Formula  Symmetry  System  Functional  Result  lab value
NaYS2  R3m  -  r²SCAN  lattice constant a 3.941 Å; c-axis lattice parameter 20.68 Å; density 3.152 g/cm3; average nearest-neighbour interatomic distance 2.787 Å  -
Cd4Hg2Se2TeS3  C2  -  PBEsol  lattice constant a 6.047 Å; cell length b 18.03 Å; c-axis lattice parameter 6.047 Å; density 6.209 g/cm3; average nearest-neighbour interatomic distance 2.574 Å; conventional unit-cell parameter β 90.01 °  -
AlNbO4  P2/c  (100) biaxial strain, ε = +2%  r²SCAN  lattice constant a 4.456 Å; cell length b 5.559 Å; c-axis lattice parameter 4.964 Å; density 4.967 g/cm3; average nearest-neighbour interatomic distance 1.901 Å; shortest O–neighbor distance in the first coordination shell 1.895 Å  -
Bi2O2Se  I4/mmm  -  r²SCAN  lattice constant a 3.896 Å; c-axis lattice parameter 12.29 Å; density 9.416 g/cm3; average nearest-neighbour interatomic distance 2.516 Å; shortest Se–neighbor distance in the first coordination shell 3.296 Å; largest Se–ligand distance in the first coordination shell 3.896 Å  a = 3.88, c = 12.16 Å (tetragonal layered)
WN  P6_3mc  -  r²SCAN  lattice constant a 5.714 Å; c-axis lattice parameter 5.735 Å; density 16.21 g/cm3; average nearest-neighbour interatomic distance 2.163 Å; mean separation ⟨d⟩ between tungsten and its 6 closest neighbors 2.190 Å  WN (phase not stated): density 15940 kg/m³
Mg2NiO3  Immm  -  HSE06  lattice constant a 2.967 Å; cell length b 4.190 Å; c-axis lattice parameter 8.868 Å; density 4.679 g/cm3; average nearest-neighbour interatomic distance 2.090 Å; shortest Mg–neighbor distance in the first coordination shell 2.085 Å  -
scheelite-type BaMoO4  I4_1/a  (001) biaxial strain, ε = +0.75%  r²SCAN  lattice constant a 5.658 Å; c-axis lattice parameter 12.66 Å; density 4.873 g/cm3; average nearest-neighbour interatomic distance 1.935 Å; shortest Mo–neighbor distance in the first coordination shell 1.773 Å; largest Mo–ligand distance in the first coordination shell 1.773 Å  unstrained BaMoO4 (scheelite, I41/a): density 4.975 g/cm³; unstrained BaMoO4 (tetragonal, I41/a): a = 5.572, c = 12.8 Å (ball-milled 5 h at 500 rpm, 24 nm crystallites, powder XRD)
ZnAlBiTe  Cm  -  r²SCAN  lattice constant a 7.656 Å; cell length b 4.420 Å; c-axis lattice parameter 7.636 Å; density 5.849 g/cm3; average nearest-neighbour interatomic distance 2.685 Å; mean separation ⟨d⟩ between zinc and its 4 closest neighbors 2.703 Å  -
MgZn2S3  P3m1  at a pressure of 2 GPa  r²SCAN  lattice constant a 3.834 Å; c-axis lattice parameter 9.423 Å; density 3.478 g/cm3; average nearest-neighbour interatomic distance 2.329 Å; shortest Mg–neighbor distance in the first coordination shell 2.379 Å; largest Mg–ligand distance in the first coordination shell 2.424 Å  -
HfAuCu4  F-43m  -  r²SCAN  lattice constant a 6.889 Å; density 12.79 g/cm3; average nearest-neighbour interatomic distance 2.573 Å  -
BeO  I4/m  -  r²SCAN  lattice constant a 6.786 Å; c-axis lattice parameter 2.763 Å; density 2.611 g/cm3; average nearest-neighbour interatomic distance 1.582 Å  BeO (P63mc): density 3.02 g/cm³ (theoretical density)
PbO  Pnma  -2% biaxial strain in the (100) plane  r2SCAN+rVV10  lattice constant a 12.23 Å; cell length b 3.425 Å; c-axis lattice parameter 3.495 Å; density 10.13 g/cm3; average nearest-neighbour interatomic distance 2.222 Å; shortest Pb–neighbor distance in the first coordination shell 2.222 Å  unstrained PbO (litharge (tetragonal), P4/nmm): density 9.3 g/cm³
CsHSe  P-1  -  PBEsol  lattice constant a 4.883 Å; cell length b 5.534 Å; c-axis lattice parameter 7.384 Å; density 3.636 g/cm3; average nearest-neighbour interatomic distance 2.072 Å; mean separation ⟨d⟩ between cesium and its 10 closest neighbors 3.586 Å  -
ScTaB4  Immm  -  r²SCAN  lattice constant a 3.092 Å; cell length b 5.355 Å; c-axis lattice parameter 6.783 Å; density 7.959 g/cm3; average nearest-neighbour interatomic distance 2.002 Å  -
orthorhombic SiS2  Ibam  -  HSE06+D3  lattice constant a 5.566 Å; cell length b 10.17 Å; c-axis lattice parameter 5.535 Å; density 1.954 g/cm3; average nearest-neighbour interatomic distance 2.126 Å  a = 5.564 Å (structure determination, on the paper's own axes), density 2.04 g/cm³ (orthorhombic)
W2MoS6  Cm  -1.2% biaxial strain in the (001) plane  r2SCAN+D3(BJ)  lattice constant a 12.34 Å; cell length b 3.132 Å; c-axis lattice parameter 9.558 Å; density 6.893 g/cm3; average nearest-neighbour interatomic distance 2.395 Å; shortest S–neighbor distance in the first coordination shell 2.394 Å  -
HfRu3B  Pm-3m  -  r²SCAN  lattice constant a 4.091 Å; density 11.95 g/cm3; average nearest-neighbour interatomic distance 2.215 Å  -
InS  R-3m  -  r2SCAN+D3(BJ)  lattice constant a 3.876 Å; c-axis lattice parameter 24.43 Å; density 4.603 g/cm3; average nearest-neighbour interatomic distance 2.522 Å; shortest In–neighbor distance in the first coordination shell 2.522 Å; largest In–ligand distance in the first coordination shell 2.790 Å  InS (orthorhombic, Pnnm): density 5.2 g/cm³ (298 K)
CuIn2AsSe2  I-4m2  -  r²SCAN  lattice constant a 4.211 Å; c-axis lattice parameter 17.52 Å; density 5.623 g/cm3; average nearest-neighbour interatomic distance 2.530 Å  -
NaYO2  P6_3/mmc  +2% axial strain in the [11-20] direction  r²SCAN  lattice constant a 3.394 Å; c-axis lattice parameter 11.23 Å; density 4.211 g/cm3; average nearest-neighbour interatomic distance 2.337 Å; shortest O–neighbor distance in the first coordination shell 2.277 Å; largest O–ligand distance in the first coordination shell 2.591 Å  -
w-BN  -  -1.2% axial strain in the [11-20] direction  r²SCAN  lattice constant a 2.542 Å; c-axis lattice parameter 4.214 Å; density 3.519 g/cm3; average nearest-neighbour interatomic distance 1.552 Å; shortest B–neighbor distance in the first coordination shell 1.552 Å; largest B–ligand distance in the first coordination shell 1.578 Å  unstrained BN (wurtzite, P63mc): a = 2.55 Å (300 K), density 3.48 g/cm³ (300 K)
NaBeAs  P6_3/mmc  -  r²SCAN  lattice constant a 3.814 Å; c-axis lattice parameter 8.888 Å; density 3.171 g/cm3; average nearest-neighbour interatomic distance 2.511 Å; mean separation ⟨d⟩ between arsenic and its 3 closest neighbors 2.202 Å  a = 3.82, c = 8.948 Å (diffraction), density 3.16 g/cm³ (Ni2In type, directly measured density)
Si2GeSn  Cm  -  r²SCAN  lattice constant a 14.73 Å; cell length b 4.077 Å; c-axis lattice parameter 6.705 Å; density 4.107 g/cm3; average nearest-neighbour interatomic distance 2.445 Å; conventional unit-cell parameter β 96.33 °  -
In2GaAlP4  Pm  -1% axial strain in the [010] direction  HSE06  lattice constant a 6.982 Å; cell length b 3.978 Å; c-axis lattice parameter 7.001 Å; density 4.083 g/cm3; average nearest-neighbour interatomic distance 2.409 Å; shortest Al–neighbor distance in the first coordination shell 2.355 Å  -
GeSi3  P-6m2  -  r²SCAN  lattice constant a 3.865 Å; c-axis lattice parameter 12.79 Å; density 3.149 g/cm3; average nearest-neighbour interatomic distance 2.368 Å  -
BaAu2GaGe  I-4m2  -  PBEsol  lattice constant a 4.586 Å; c-axis lattice parameter 10.68 Å; density 9.965 g/cm3; average nearest-neighbour interatomic distance 2.797 Å  -
layered antiperovskite Li7O2Br3  I4/mmm  -  r²SCAN  lattice constant a 3.931 Å; c-axis lattice parameter 21.61 Å; density 3.184 g/cm3; average nearest-neighbour interatomic distance 2.145 Å  a = 4.035, c = 21.61 Å (diffraction)
IrO2  P4_2/mnm  (110) biaxial strain, ε = -2.4%  r²SCAN  lattice constant a 4.466 Å; c-axis lattice parameter 3.086 Å; density 12.11 g/cm3; average nearest-neighbour interatomic distance 1.934 Å; shortest Ir–neighbor distance in the first coordination shell 1.905 Å; largest Ir–ligand distance in the first coordination shell 1.984 Å  unstrained IrO2 (P42/mnm): density 11.7 g/cm³; unstrained IrO2 (rutile, P42/mnm): a = 4.49, c = 3.14 Å
CaS2O6  R3  -  r2SCAN+D3(BJ)  lattice constant a 5.583 Å; density 2.205 g/cm3; average nearest-neighbour interatomic distance 1.558 Å  -
wurtzite AlSb  P6_3mc  (0001) biaxial strain, ε = -2.25%  r²SCAN  lattice constant a 4.261 Å; c-axis lattice parameter 7.258 Å; density 4.329 g/cm3; average nearest-neighbour interatomic distance 2.638 Å; shortest Al–neighbor distance in the first coordination shell 2.638 Å; largest Al–ligand distance in the first coordination shell 2.677 Å  unstrained AlSb (zincblende, F-43m): density 4.29 g/cm³ (300 K)
LaZrCo2Si2  P-3m1  (0001) biaxial strain, ε = -3%  r²SCAN  lattice constant a 4.024 Å; c-axis lattice parameter 7.348 Å; density 6.514 g/cm3; average nearest-neighbour interatomic distance 2.526 Å; largest Zr–ligand distance in the first coordination shell 2.786 Å; lattice strain Δd/d_0 of the (0001) planes 3.195 %  -
herzenbergite (SnS)  -  at a pressure of 1.5 GPa  r²SCAN  lattice constant a 11.13 Å; cell length b 3.948 Å; c-axis lattice parameter 4.409 Å; density 5.170 g/cm3; average nearest-neighbour interatomic distance 2.631 Å; shortest Sn–neighbor distance in the first coordination shell 2.631 Å  SnS (herzenbergite, Pnma) at ambient pressure: density 5.197 g/cm³ (calculated from cell, X-ray); SnS (orthorhombic layered, Pnma): a = 3.98, b = 4.33, c = 11.18 Å (on the paper's own axes)